First-principles data

We ran PET-OMat-S (machine-learned potential) on Re3Ga [Fm-3m] (on the lattice of Mn3Ga) (remark: without LO-TO splitting) and found that its highest Γ-point phonon frequency is 300 cm^-1.
We ran DFT-LDA on LiMgO3Tl [Imm2] and found that its me* is 0.24 mₑ.
When AlNi2Ta [Fm-3m] is calculated with SCAN, the theoretical band-gap energy is 0.00 eV. In experiments on AlNi2Ta (Fm-3m), the band gap is 0 eV (Heusler, a metal, no gap).
When HfS6Se4Sn4 [P3m1] ((0001)-plane biaxial strain: +0.75%) is calculated with PET-OMat-S+D3(BJ) (machine-learned potential) (remark: without LO-TO splitting), the highest Γ-point phonon frequency is 341 cm^-1.
We ran r2SCAN meta-GGA on Ag2InZr [P2/m] (remark: doubtful) and found that its bulk elastic modulus is 93 GPa.
When InNb2Ru3 [P4/mmm] is calculated with GGA-PBEsol, the out-of-plane (c-axis) ρλ product is 103.0 10⁻¹⁶ Ω m².
When TaTe4 [P4/mcc] is calculated with DFT-LDA, the V/N is 27.7 Å^3/atom. In experiments on TaTe4 (P4cc), the volume is 28.89 Å³/atom (diffraction).
When As2CdLi2Mg [P-4m2] is calculated with SCAN, the V/N is 20.0 Å^3/atom.